Simulation summary

| compound | system | method | mean atomic volume [A^3/atom] | experimental value |
|---|---|---|---|---|
| rutile-type nickel difluoride | (001)-plane biaxial strain: -0.8% | r2SCAN | 11 | unstrained NiF2 (P42/mnm): volume = 11.11 Å³/atom (diffraction) |